DFT results

| Crystal | Space group | Case | Method | Remark | Result | observed |
|---|---|---|---|---|---|---|
| corundum-type gallium(III) oxide | - | C on the O site (C_O), charge +4, C relaxed off the site, like an interstitial beside a vacancy, no free-carrier scattering, 1e20 defects/cm³, averaged over directions | r2SCAN + T-matrix and Boltzmann transport | this method missed its lab check on dopants that give free carriers; the defect's scattering is probably a little low | κ_L (300 K, defect IFC perturbation only) 9.97 W/m·K | - |
| HCOOH(ads) → COOH(ads) + H(ads) on Rh(111) at a CO precoverage of 6.0 nm⁻² | - | 1.01 nm² cell | RPBE//rev-vdW-DF2 | - | activation energy from the adsorbed reactant 0.77 eV; E_a of the reverse step, with the products adsorbed apart as the reference 0.93 eV | - |
| hydrogen-terminated Si(001)-2×1 surface with SB steps in the rebonded configuration | - | reaction SiH4(g) + H* → SiH3* + H2(g) (exchange with a surface group; the molecule's Si atom gives one of its own H atoms to the leaving group, and takes the surface's) at a surface Si atom that is rebonded to a step, 4.73 nm² cell | transition-state theory on r2SCAN+rVV10 | not checked against measurements | common logarithm of the barrier-crossing frequency per free site, in s⁻¹, from the gas at 1 Torr and 400 °C -10.6; common logarithm of the barrier-crossing frequency per free site, in s⁻¹, from the gas at 1 Torr and 600 °C -7.0; common logarithm of the barrier-crossing frequency per free site, in s⁻¹, from the gas at 1 Torr and 800 °C -4.6; common logarithm of the barrier-crossing frequency per free site, in s⁻¹, from the gas at 1 Torr and 1000 °C -3.0 | - |
| the reaction CH2C(CH)O* → CH2CO* + CH* on Ni(111) | - | - | r2SCAN+rVV10//rev-vdW-DF2 | the same calculation in rev-vdW-DF2 missed its lab check | activation energy from the adsorbed reactant 0.60 eV | - |
| a rearranged form of amorphous Si3N4 with NH2 and NH, after adsorbing 3.4 HCl per nm² | - | 1.16 nm² cell | HSE06//r2SCAN+rVV10 | a rebuilt layer, which a real surface needn't reach; one patch of a glass that a learned potential made | highest occupied state of the slab's upper half relative to the vacuum level -6.42 eV; vacuum-referenced CBM projected on the upper half of the slab -1.19 eV | - |
| CrB-type calcium monosilicide | - | r2SCAN structure, axes c < a < b | LAK + Boltzmann transport with a constant relaxation time | the same calculation in r2SCAN missed its lab check on Hall coefficients for a constant mean free path; the mean Hall coefficient's sign depends on the scattering that is assumed; so anisotropic that a polycrystal's value can lie far from the mean | weak-field ordinary Hall coefficient at 295 K with the magnetic field along the a axis -6.99 ×10⁻¹⁰ m³/C; normal Hall coefficient at 295 K (low field along b, negative for n-type conduction) 22.3 ×10⁻¹⁰ m³/C; low-field ordinary Hall coeff. (295 K, B ∥ c, n-type negative) 9.40 ×10⁻¹⁰ m³/C; orientation-averaged normal Hall coefficient at 295 K (low field, negative for n-type conduction) 8.22 ×10⁻¹⁰ m³/C | - |
| Hf0.5Zr0.5O2 (Pca2₁) | - | (011) film at -3% biaxial strain, one quasi-random Hf16Zr16O64 cell | r2SCAN+rVV10 | - | effective coordination number of hafnium 6.8; mean interatomic distance from Hf to its bonded neighbors 2.113 Å; effective coordination number of zirconium 6.8; mean interatomic distance from Zr to its bonded neighbors 2.126 Å; effective coordination number of oxygen 3.4; mean interatomic distance from O to its bonded neighbors 2.118 Å | - |
| (101) surface of α-cristobalite SiO2 with a single-silanol density of 4.9 nm⁻² | - | adsorbed product of the step O-H* + Hf(OEt)4 → O-Hf(OEt)3* + EtOH, coverage 0.61 per nm² | r2SCAN on r2SCAN+rVV10 geometries | the product may have lower forms | ΔVL on adsorption with respect to the adsorbate-free substrate -0.28 eV | - |
| Ge(100)-(2×1) surface with every surface dimer terminated by one Cl per atom | - | etch step (*Ge)2(*GeCl)GeCl + H(g) → (*Ge)2GeHCl + *GeCl• (H• breaking the Ge-Ge dimer bond), 1.28 nm² cell | r2SCAN+rVV10 | this method missed its lab check on barriers; no saddle was found; semilocal DFT tends to lower or remove radicals' barriers; the barrier from the intact adsorbed state is unknown | E_TS − E_IS 0.00 eV | - |
| the gas-phase reaction CHF3 → CF3 + H | - | - | ωB97M-V//PBE0-D3(BJ) | not checked against measurements | Δ_rH(298 K) 445.7 kJ/mol | - |
| Li2AgSn | F-43m | - | r2SCAN | - | lattice parameter a 6.543 Å | a = 6.552 Å (diffraction) |
| H⁻ formation from gas-phase Ta(O)H2⁻ by neutral loss of Ta(O)H | - | - | ωB97M-V//ωB97X-D3(BJ) | not checked against measurements; a ground state's spin is unsure; spin-contaminated | energy change on dissociation at 0 K 3.86 eV | - |
| regular network O atom close to the interface of amorphous HfO2 on amorphous InGaZnO4 | - | 2.0 Å into the amorphous InGaZnO4 from interface 2, total charge +1, reaction: O-H → H on another O, sought towards the channel's middle | HISS | one path at one site in one model; may include a change elsewhere in the stack; more than one step, with one saddle converged; not checked against measurements | E_TS − E_IS 1.09 eV; reverse energy barrier 1.69 eV | - |
| gas-phase reaction Ru(dmbd)(CO)3 → Ru(CO)3 + dmbd | - | dmbd: 2,3-dimethylbutadiene | ωB97M(2)//PBE0-D3(BJ) | not checked against measurements | bond dissociation energy at 298 K (as an enthalpy) 311.2 kJ/mol | - |
| CaPt2Ge2 | P4/nmm | - | PBEsol | the lattice has imaginary phonons at 295 K in one or more functionals | lattice parameter a 4.2557 Å; unit-cell parameter c 10.2167 Å | - |
| an isolated pair of neutral Ar and Tl atoms | - | lowest electronic state found, relative to the separate atoms | scalar-relativistic Hartree-Fock | not checked against measurements; lacks spin-orbit coupling, which matters here | potential energy of interaction with the atoms 1 Å apart 175.9 eV; potential energy of interaction with the atoms 1.1 Å apart 118.9 eV; potential energy of interaction with the atoms 1.2 Å apart 81.96 eV; potential energy of interaction with the atoms 1.3 Å apart 57.16 eV; potential energy of interaction with the atoms 1.4 Å apart 40.17 eV; potential energy of interaction with the atoms 1.5 Å apart 28.39 eV | - |